{"formula": "zinc-blende InP", "sg": "F-43m, #216", "xc": "PBEsol", "calculated band gap [eV]": 0.57, "experiment": "band gap 1.34 eV (298 K)"}
{"formula": "B35 FeGe", "case": "-3.6% uniaxial strain along [1-100]", "xc": "PBEsol", "volume [Å³/atom]": 13.6, "experiment": "unstrained FeGe (P213): volume 12.89 Å³/atom (diffraction)"}
{"formula": "VGa", "sg": "Cmcm, #63", "xc": "LDA", "volume [Å³/atom]": 13.4}
{"formula": "In2NSb", "sg": "R3m", "xc": "HSE06", "remark": "doubtful", "density of states within about 0.2 eV of the Fermi level [states/eV per atom]": 0.213, "mean Fermi velocity [10⁵ m/s]": 5.319}